Computed values

## thorium oxysulfide (#198)
HSE06 results
computed least direct gap: 4.75 eV
computed band gap with spin-orbit coupling: 4.34 eV
lab value: ThOS (P4/nmm): optical gap = 2.22 eV (at an unstated temperature, by optical absorption, on a single crystal)

## PbMgSe2 (R-3m)
HSE06 results
computed least direct gap: 1.31 eV
computed band gap with spin-orbit coupling: 0.49 eV

## red zinc diphosphide
HSE06 results
computed least direct gap: 2.27 eV
lab value: smallest direct gap = 2.46 eV (at an unstated temperature)

## PtSc6Cl10 (P-1), no spin
r²SCAN+rVV10 results
computed least direct gap: 0.88 eV

## Na2Al2SnAs4 (#113)
HSE06 results
computed least direct gap: 0.24 eV

## PdAl4F15 (#15)
HSE06 results
computed least direct gap: 2.65 eV

## Li12Mg5Zn4S15 (Imm2)
HSE06 results
computed least direct gap: 3.92 eV

## In2Si2O5 (#225)
HSE06 results
computed least direct gap: 2.53 eV
computed band gap with spin-orbit coupling: 2.52 eV

## Ba2InZrO5F (#99)
HSE06 results
computed least direct gap: 5.08 eV
density: 6.39 g/cm³
energy above competing phases: 61 meV/atom

## SrBi2O6 (#162)
HSE06 results
computed least direct gap: 2.91 eV

## TlLuZnS3 (#63)
r2SCAN results
computed least direct gap: 2.89 eV
computed band gap with spin-orbit coupling: 2.33 eV

## ordered In2Se1.75S1.25 (#44)
HSE06 results
computed least direct gap: 1.54 eV

## RbMgAs (#129)
HSE06+D3 results
computed least direct gap: 2.25 eV
computed band gap with spin-orbit coupling: 2.05 eV
density: 3.85 g/cm³
energy above competing phases: -128 meV/atom

## monoclinic InVO4 (C2/m)
HSE06 results
computed least direct gap: 4.68 eV

## Li4BeO3 (#2)
r2SCAN results
computed least direct gap: 5.93 eV

## Be3Ga4Si3B2N12 (Pc)
HSE06 results
computed least direct gap: 5.97 eV
computed band gap with spin-orbit coupling: 5.96 eV
density: 4.60 g/cm³
energy above competing phases: 107 meV/atom